Formula	Space group	Case	Method	Remark	Mean atomic volume [Å³/atom]	experimental value
PtF2	Pa-3	-	BEEF-vdW	-	13.9	-
Sc3Ga2Al2N7	R3m	+1.2% uniaxial strain along [11-20]	PET-OMat-S+D3(BJ) (machine-learned potential)	-	10.0	-
TaMoRu2Ni2Si6	Cm, #8	+3% strain applied along the [001] axis	BEEF-vdW	-	15.3	-
Bi2VAlO6	P4/mmm, #123	-	DFT (PBEsol)	-	11.1	-
YNi2B2	Fddd, #70	+2% strain applied along the [001] axis	PET-MAD-S 1.6 (machine-learned potential)	doubtful: it relaxed to a cell whose proportions differ from the given one's by over 8%	12.3	-
ordered AlP0.125As0.625Sb0.25	R3m, #160	under biaxial strain of -0.5% in the (11-20) plane	r2SCAN meta-GGA	-	24.0	-
Ta5Fe	P4/mmm, #123	-	DFT (PBEsol)	-	16.4	-
Ti2WP2	P4/mbm, #127	-	PET-MAD-S 1.6 (machine-learned potential)	-	14.0	-
orthorhombic perovskite MgTiO3	Pnma, #62	-	r2SCAN+SOC	-	9.8	MgTiO3 (R-3): volume 10.25 Å³/atom (diffraction)
Cr4C3O	Cmmm, #65	-	DFT (PBEsol)	-	8.5	-
C4H5BrN2O	P-1, #2	at 2 GPa	r2SCAN+D3(BJ)	-	9.6	C4H5BrN2O (P-1) at ambient pressure: volume 11.53 Å³/atom (293 K, diffraction)
MoPtAu	Cmmm, #65	-	r2SCAN meta-GGA	-	15.9	-
CsHgZn3As3	Pmm2, #25	-	r2SCAN meta-GGA	-	24.7	-
Nb2MoO8	C2/m, #12	-	DFT-LDA	-	13.6	-
MoInF6	Fm-3m, #225	-	MACE-MPA-0 (machine-learned potential)	-	18.3	-
MgHfO3	P4mm	-	DFT (PBEsol)	-	13.4	-
FePt6Cd	P4/mmm, #123	-	DFT (PBEsol)	-	15.0	-
COTe	R3m, #160	-	r2SCAN+D3(BJ)	-	27.5	-
NbCu2	Immm	-	r2SCAN meta-GGA	-	13.7	-
Ga4Al3N3As4	Imm2, #44	under biaxial strain of +1% in the (010) plane	PET-OMat-S (machine-learned potential)	-	17.7	-
W2Mo	Cmcm, #63	under biaxial strain of +2.4% in the (001) plane	r2SCAN meta-GGA	-	16.2	-
Mg4CdHgS6	P1, #1	-	DFT (PBEsol)	-	23.3	-
Ni5Al7	Amm2, #38	-	HSE06 hybrid DFT	-	12.9	-
Hf3NbN	Pm-3m	-	revTPSS	-	17.3	-